DFT results

* SrO$_{2}$ [Pnma], +0.8% biaxial strain in the (001) plane: DFT-PBEsol volume per atom 17.2 Å³/atom [experimental value: unstrained SrO2 (I4/mmm): volume 13.76 Å³/atom (diffraction)]